{"compound": "GaScLa₂O₆", "space_group": "P2₁/c, #14", "method": "r²SCAN", "bulk modulus [GPa]": 174}
{"compound": "Cd₂HgO₃", "space_group": "R3̄m, #166", "method": "r²SCAN", "density [g/cm³]": 8.68, "energy above competing phases [meV/atom]": 7, "cohesive energy [eV/atom]": 2.83}
{"compound": "barium tetragermanate", "space_group": "P321, #150", "method": "an optimally tuned hybrid (PBE-based)", "tuned share of exact exchange at short range [%]": 28.3, "spread of the Wannier function that it's tuned on [Å²]": 0.90}
{"compound": "Ba2ZnTeO6", "space_group": "Fm-3m", "method": "G₀W₀@r2SCAN", "electrons' onset of fast impact ionisation by G0W0 [eV]": 12.4, "lifetime of electrons 15 eV above the conduction bottom by G0W0 [fs]": 4.12, "calculated band gap by G0W0, as the ionisation rates use it [eV]": 3.17, "experimental value": "Ba2ZnTeO6 (12-layer polytype, R-3m): band gap 3.52 eV (powder, UV-visible absorption)"}